According to r2SCAN+rVV10, NiHf2Te2 [P63/mmc] has a magnetic moment of 0.16 μB per atom.

At the r2SCAN+rVV10 level, Ta3Pb2RbO10 [P4/mmm] shows a magnetic moment of 0.00 μB per atom.

At the r2SCAN meta-GGA level, Dy2OS2 [P21/c] (remark: 4f moments left out) shows a magnetic moment of 0.00 μB per atom.

According to r2SCAN+D4, Ge2S3Br2 [P-3] has a magnetic moment of 0.00 μB per atom.

According to GGA-PBE, sodium cobalt silicate [Pc] has a magnetic moment of 0.00 μB per atom.

According to GGA-PBE, TaK3Te4 [I-43m] has a magnetic moment of 0.00 μB per atom.

At the GGA-PBE level, VZr5Sb3 [P6_3/mcm] shows a magnetic moment of 0.00 μB per atom.

At the r2SCAN+rVV10 level, PbFCl-type calcium hydride chloride [P4/nmm] shows a magnetic moment of 0.00 μB per atom.

According to r2SCAN meta-GGA, Ga2Gd [P6/mmm] has a magnetic moment of 0.00 μB per atom.

At the r2SCAN meta-GGA level, Fr5Cu4O9 [P1] (remark: the magnetic order is undecided) shows a magnetic moment of 0.06 μB per atom.

At the r2SCAN meta-GGA level, Ti2Sr2BaO7 [I4/mmm] shows a magnetic moment of 0.00 μB per atom.

At the GGA-PBE level, GaNiFe2 inverse Heusler alloy shows a magnetic moment of 1.22 μB per atom. Experiment gives it a saturation moment per atom of 1.222 μB (inverse Heusler, Hg2CuTi type, SQUID magnetometry).

At the r2SCAN+rVV10 level, Co2BaSe3 [Cmcm] shows a magnetic moment of 0.00 μB per atom.

At the GGA-PBE level, thallium pyrovanadate [P-3m1] shows a magnetic moment of 0.00 μB per atom.

According to GGA-PBE, Nb4TaSi2B [Fmmm] has a magnetic moment of 0.00 μB per atom.

At the GGA-PBE level, Sr2CaRuO6 [P21/c] shows a magnetic moment of 0.00 μB per atom.